{"compound": "TaFe2Rh", "space_group": "P4/mmm", "method": "r2SCAN meta-GGA", "interband imaginary permittivity ε″ at 0.5 eV": 30, "interband imaginary permittivity ε″ at 0.75 eV": 30, "interband imaginary permittivity ε″ at 1 eV": 29, "interband imaginary permittivity ε″ at 1.25 eV": 24, "interband imaginary permittivity ε″ at 1.5 eV": 24, "interband imaginary permittivity ε″ at 2 eV": 31}
{"compound": "Sr2CmO4", "space_group": "Pbam", "method": "r2SCAN meta-GGA", "mean atoms-in-molecules (AIM) charge on Sr [e]": 1.58, "mean net atomic charge of curium from Bader analysis [e]": 2.22, "mean atoms-in-molecules (AIM) charge on O [e]": -1.34}
{"compound": "Zn2P2S6", "space_group": "C2/m", "method": "HSE06 hybrid DFT", "theoretical energy band gap [eV]": 3.18, "observed": "band gap = 3.4 eV"}
{"compound": "K3Li2PdF9", "space_group": "P-3m1", "method": "r2SCAN meta-GGA", "r2SCAN E_g w/o SOC [eV]": 1.96}
{"compound": "ZrTi2Zn3", "space_group": "P4/mmm", "method": "r2SCAN meta-GGA", "V/N [Å^3/atom]": 16.3}
{"compound": "Sr12Bi4PN3", "space_group": "Im-3m", "method": "r2SCAN+rVV10", "electron occupation of the 2p subshell per nitrogen atom": 4.9, "occupied N 2p band center relative to the valence band maximum [eV]": -1.51}
{"compound": "LaIrSi2", "space_group": "R-3m", "method": "r2SCAN meta-GGA", "electron occupation of the 3p subshell per silicon atom": 2.7, "occupied Si 3p band center relative to the Fermi level [eV]": -3.75}
{"compound": "NH4H2PO2", "space_group": "Cmme", "method": "r2SCAN meta-GGA", "r2SCAN E_g w/o SOC [eV]": 5.64}
{"compound": "CoRuRh2Ir4", "space_group": "P2/m", "method": "r2SCAN meta-GGA", "V/N [Å^3/atom]": 13.7}
{"compound": "Sr3Ca4Sn3N2", "space_group": "Cmmm", "method": "r2SCAN meta-GGA", "real part of the relative permittivity at 633 nm": 7.9, "dielectric loss factor ε″ at 633 nm wavelength": 9.4}
{"compound": "Sc2AsSe", "space_group": "P63/mmc", "method": "r2SCAN meta-GGA", "D(E_F) [per eV per atom]": 0.53}
{"compound": "Y4GaGeTe2", "space_group": "P2/m", "method": "r2SCAN+rVV10", "formation enthalpy [eV per atom]": -1.25}